DFT results

- lithium niobate-type zinc metagermanate, rhodium substitutional on germanium (Rh_Ge), 1-in-8 replacement: DFT-HSE06 (remark: doubtful) calculated width of the largest electronic gap close to EF 1.686 eV
- SiP, sheet: DFT-r2SCAN calculated width of the largest electronic gap close to EF 1.942 eV, calculated electronic gap between occupied and empty levels 1.942 eV
- monoclinic SnSi₆ (C2/m), neutral tin vacancy (V_Sn), 42-atom host supercell: DFT-HSE06 calculated width of the largest electronic gap close to EF 0.326 eV, calculated electronic gap between occupied and empty levels 0.326 eV, total magnetic moment per cell 2 μB, max. atomic spin moment ms 0.288 μB
- orthorhombic CdZn₃S₃Se (Pmm2): DFT-HSE06 calculated width of the largest electronic gap close to EF 2.572 eV, calculated electronic gap between occupied and empty levels 2.572 eV
- rhombohedral FrIBrCl (R3m): DFT-PBEsol calculated width of the largest electronic gap close to EF 1.938 eV, calculated electronic gap between occupied and empty levels 1.938 eV
- rhombohedral double perovskite Ba₂BiTaO₆, zinc substitutional on tantalum (Zn_Ta), 1-in-4 replacement: DFT-HSE06 calculated width of the largest electronic gap close to EF 2.381 eV, calculated electronic gap between occupied and empty levels 0.000 eV; vs experimental value: Ba2BiTaO6 (R-3): band gap = 3.2 eV (film, 40 nm, optical absorption)
- trigonal Mg₂Cd₄SeTe₅ (P3m1), neutral cadmium on the tellurium site (Cd_Te) (site 2 of 5), 48-atom host supercell: DFT-HSE06 calculated width of the largest electronic gap close to EF 0.918 eV
- CsPO2H2 (Pnma): DD-r²SCANH calculated width of the largest electronic gap close to EF 9.323 eV, calculated electronic gap between occupied and empty levels 9.323 eV
- YSc2AlN4 (R-3m): CAM-B3LYP calculated width of the largest electronic gap close to EF 4.008 eV, calculated electronic gap between occupied and empty levels 4.008 eV
- monoclinic In₃Al₅P₆As₂ (Pm), hafnium substitutional on indium (Hf_In) (site 2 of 3), 1-in-6 replacement: DFT-PBEsol calculated width of the largest electronic gap close to EF 1.115 eV, calculated electronic gap between occupied and empty levels 0.000 eV
- orthorhombic Mg₂TiSiN₄ (Pmn2₁): DD-RSH-CAM calculated width of the largest electronic gap close to EF 4.920 eV, calculated electronic gap between occupied and empty levels 4.920 eV
- trigonal Cd₂Zn₄S₃Te₃ (P3m1): r²SCAN0 calculated width of the largest electronic gap close to EF 1.719 eV, calculated electronic gap between occupied and empty levels 1.719 eV
- Ga4P3As (R3m), neutral P-on-As antisite (site 1 of 2), 48-atom cell: DFT-HSE06 calculated width of the largest electronic gap close to EF 2.053 eV, calculated electronic gap between occupied and empty levels 2.053 eV; vs experimental value: GaP0.75As0.25 (alloy, F-43m): band gap = 2.12 eV (300 K, indirect, single-crystal epitaxial film, optical measurement)
- monoclinic NaPS₃ (P2₁/m): AM05 calculated width of the largest electronic gap close to EF 2.117 eV, calculated electronic gap between occupied and empty levels 2.117 eV
- Ag4HgGe2S7 (Cc), O substituting for S (site 2 of 7), 1 in 14: DFT-HSE06 calculated width of the largest electronic gap close to EF 1.551 eV, calculated electronic gap between occupied and empty levels 1.551 eV
- monoclinic Y₂V₂O₇ (C2/m), nitrogen substitutional on oxygen (N_O) (site 3 of 3), 1-in-21 replacement: DFT-HSE06 (remark: doubtful) calculated width of the largest electronic gap close to EF 1.411 eV
- rhombohedral NaAgTl₂F₆ (R3): r²SCAN50 calculated width of the largest electronic gap close to EF 6.682 eV, calculated electronic gap between occupied and empty levels 6.682 eV
- Mo4SSe3Te4 (P1), neutral Te vacancy (site 2 of 4), 24-atom cell: DFT-HSE06 calculated width of the largest electronic gap close to EF 0.671 eV, calculated electronic gap between occupied and empty levels 0.671 eV
- monoclinic InAl₇P₃As₅ (Cm), neutral arsenic vacancy (V_As) (site 3 of 5), 48-atom host supercell: DFT-HSE06 calculated width of the largest electronic gap close to EF 0.817 eV, calculated electronic gap between occupied and empty levels 0.597 eV, total magnetic moment per cell 1 μB, max. atomic spin moment ms 0.085 μB
- orthorhombic perovskite strontium stannate (Pnma), magnesium substitutional on strontium (Mg_Sr), 1-in-8 replacement: DFT-r2SCAN calculated width of the largest electronic gap close to EF 2.638 eV, calculated electronic gap between occupied and empty levels 2.638 eV; vs experimental value: undoped SrSnO3 (Pnma): band gap = 4.0 eV (approximate value)
- MgPd3O6 (Cmmm): DFT-r2SCAN calculated width of the largest electronic gap close to EF 0.499 eV, calculated electronic gap between occupied and empty levels 0.499 eV
- GeSi7 (Pmn21), Sn substituting for Ge, 1 in 4: DFT-HSE06 calculated width of the largest electronic gap close to EF 0.917 eV, calculated electronic gap between occupied and empty levels 0.917 eV
- monoclinic LaYTa₂O₈ (C2), niobium substitutional on tantalum (Nb_Ta) (site 1 of 2), 1-in-4 replacement: HSE06@PBE calculated width of the largest electronic gap close to EF 5.802 eV, calculated electronic gap between occupied and empty levels 5.802 eV
- monoclinic Pb₃Zn₂S₅ (Cm), neutral lead vacancy (V_Pb) (site 3 of 3), 30-atom host supercell: DFT-r2SCAN calculated width of the largest electronic gap close to EF 1.589 eV, calculated electronic gap between occupied and empty levels 0.000 eV
- orthorhombic InGa₃Al₂P₆ (Pmm2): DFT-PBEsol calculated width of the largest electronic gap close to EF 1.372 eV, calculated electronic gap between occupied and empty levels 1.372 eV
- monoclinic Ge₇SSe₃Te₃ (Cm), bismuth substitutional on germanium (Bi_Ge) (site 2 of 7), 1-in-28 replacement: DFT-PBEsol calculated width of the largest electronic gap close to EF 0.328 eV, calculated electronic gap between occupied and empty levels 0.000 eV
- orthorhombic Mg₅SSe₄ (Immm), phosphorus substitutional on sulfur (P_S), 1-in-7 replacement: DFT-HSE06 calculated width of the largest electronic gap close to EF 1.573 eV, calculated electronic gap between occupied and empty levels 0.997 eV, total magnetic moment per cell 1 μB, max. atomic spin moment ms 0.466 μB
- WO3 (Pbcn), V substituting for W, 1 in 8: DFT-HSE06 calculated width of the largest electronic gap close to EF 2.318 eV, calculated electronic gap between occupied and empty levels 0.000 eV; vs experimental value: WO3 (P21/c): band gap = 2.7 eV (n-type)
- monoclinic NbSeBr₃ (P2/c), neutral niobium vacancy (V_Nb), 40-atom host supercell: HSE06+D3(BJ) calculated width of the largest electronic gap close to EF 1.059 eV, calculated electronic gap between occupied and empty levels 1.059 eV, total magnetic moment per cell 1 μB, max. atomic spin moment ms 0.392 μB
- β-indium monoselenide (P6₃/mmc), boron substitutional on selenium (B_Se), 1-in-16 replacement: DFT-HSE06 calculated width of the largest electronic gap close to EF 0.665 eV, calculated electronic gap between occupied and empty levels 0.000 eV, total magnetic moment per cell 1 μB, max. atomic spin moment ms 0.241 μB; vs experimental value: InSe (P63/mmc): band gap = 1.34 eV (as the energy of the lowest free exciton, at 17 K, by optical absorption, on a single crystal)
- orthorhombic CdHg₂Zn₂Se₅ (F222), arsenic substitutional on selenium (As_Se) (next to 2 Hg and 2 Zn), 1-in-15 replacement: DFT-HSE06 calculated width of the largest electronic gap close to EF 0.746 eV, calculated electronic gap between occupied and empty levels 0.000 eV
- cubic LiLuNiSn (F-43m), strontium substitutional on lutetium (Sr_Lu), 1-in-8 replacement: DFT-r2SCAN calculated width of the largest electronic gap close to EF 0.430 eV, calculated electronic gap between occupied and empty levels 0.000 eV